| Compound | Space group | System | Method | Remark | Result | experimental value |
|---|---|---|---|---|---|---|
| Au1 Ba1 Ge3 | I4mm | - | HSE12 | - | calculated band gap E_g 0.00 eV | - |
| Ca2 N2 Rh1 Ru1 | Pmmm | - | r2SCAN | - | density of states N(E) averaged over approximately E_F ± 0.4 eV 0.461 states/eV per atom; maximum phonon frequency at Γ (simulation cell) 817.9 cm⁻¹ | - |
| LiCuGa2O4 | P-6m2 | - | WC | - | cell volume per atom 11.0 Å3/atom | - |
| antiperovskite Cr3PtN | - | - | OFR2 | not the ground state; doubtful | cell volume per atom 11.0 Å3/atom | - |
| BaSrAgBi | F-43m | - | PBEsol | - | cell volume per atom 33.2 Å3/atom | - |
| rhombohedral InSe | - | at 4.5 GPa | HSE06+D3(BJ) | - | calculated minimum direct band gap 1.431 eV | InSe (rhombohedral, R3m) at ambient pressure: smallest direct gap 1.35 eV |
| Rb1 Sb1 Zn1 | F-43m | - | HSE06 | - | cell volume per atom 31.1 Å3/atom | - |
| Ag1 Al3 As2 Se2 | P-4m2 | - | PBEsol | doubtful | ε_s 10.5 | - |
| Si1 Zn2 | Fm-3m | - | HSE12s | - | elastic stiffness constant C44 43.01 GPa; VRH Poisson's ratio 0.297; longitudinal wave velocity of the polycrystalline aggregate 4.902 km s⁻¹; aggregate shear-wave velocity V_S 2.635 km s⁻¹; Debye temperature derived from elastic moduli 338.3 K | - |
| Ge1 N1 V2 | P6_3/mmc | - | MS-PBEl | - | formation enthalpy -0.69 eV atom⁻¹ | - |
| A15 W | - | +1.5% biaxial strain in the (001) plane | r2SCAN+rVV10 | - | cell volume per atom 16.2 Å3/atom | unstrained W (Pm-3n): volume 16.42 Å³/atom (diffraction) |
| V1 W3 | Immm | on the lattice of TaW3 | HSE06 | - | calculated band gap E_g 0.00 eV | - |
| Sr2BaAl | P4mm | - | r2SCAN | without LO-TO splitting | top zone-centre optical mode 174 cm⁻¹ | - |
| Ge5 Si3 W4 | Imm2 | - | HISS+SOC | - | density of states N(E) averaged over approximately E_F ± 0.4 eV 0.094 states/eV per atom | - |
| C1 Ge2 Pb1 Si2 | P3m1 | - | mBEEF | - | cell volume per atom 20.2 Å3/atom | - |
| Ca2 Pd1 Si1 | Amm2 | - | OFR2 | - | formation enthalpy -0.62 eV atom⁻¹ | - |
| Al1 B2 Ga1 Sb4 | Cm | - | HSE06 | - | calculated minimum direct band gap 0.809 eV | - |
| Ca2AuP | R3m | - | PBEsol | - | formation enthalpy -0.84 eV atom⁻¹ | - |
| Ti2TaNbN4 | P3m1 | - | v2-sregTM | - | calculated band gap E_g 0.00 eV | - |
| Pt1 S1 Se1 | P3m1 | at 6 GPa | rev-vdW-DF2 | - | density of states N(E) averaged over approximately E_F ± 0.4 eV 0.248 states/eV per atom | - |
| Ba2CuAl | R3m | - | rev-vdW-DF2 | - | density of states N(E) averaged over approximately E_F ± 0.2 eV 0.892 states/eV per atom; mean carrier speed at the Fermi energy 2.820 10⁵ m/s | - |
| rock-salt TaC | - | +3% uniaxial strain along [110] | HSE06 | doubtful | E(ε) − E(0) 15.65 meV/atom | - |
| CrB-type YCo | Cmcm | - | MACE-MPA-0 (machine-learned potential) | - | cell volume per atom 20.4 Å3/atom | - |
| Hf3 O8 Sr2 | C2/m | - | r2SCAN | doubtful | electron effective mass m* 1.36 m₀ | - |